First-principles data

When the (11-20) surface of CSi2 in P3m1 (8.0 Å film) is calculated with DFT-PBEsol, the calculated Eg is 0.0 eV.
We ran PBE0@PBE on the (001) face of tetragonal Mg2ZnO3 in No. 139 (film thickness 19.0 Å) and found that its calculated Eg is 4.8 eV.
When trigonal BaSr2Zr3O9 in No. 164 is calculated with HSE06@PBE, the calculated Eg is 5.1 eV.
When the (10-10) face of rhombohedral MgSiP2 in No. 166 (film thickness 5.1 Å) is calculated with DFT-PBE, the calculated Eg is 0.0 eV. In the lab, bulk MgSiP2 (chalcopyrite, I-42d) shows a band gap of 2.34 eV (UV-vis-NIR transmittance).
When a free-standing 2D crystal of HfSe2 is calculated with GLLB-SC, the calculated Eg is 1.1 eV.
When the (110) face of cubic NiS in No. 225 (film thickness 9.9 Å) is calculated with DFT-PBEsol, the calculated Eg is 0.0 eV. When bulk NiS (hexagonal NiAs-type, low-temperature phase, P63/mmc) is measured, the band gap is 0.15 eV (single crystal, optical reflectivity).
We ran PBEsol+D3 on a free-standing 2D crystal of monoclinic In6Se3Te2S in No. 8 (2 monolayers) and found that its calculated Eg is 0.9 eV.
When a (100) film of HfTiSi2 (about 7 Å thick (on the ordered crystal's own axes), with V for the outermost Ti) is calculated with DFT-PBEsol, the calculated Eg is 0.0 eV.